DFT results

8H-SiC (space group P63mc) by GFN1-xTB (tight binding) => average volume per atom 11.3 A^3/atom [lab value: volume = 10.34 Å³/atom (8-layer polytype, diffraction)]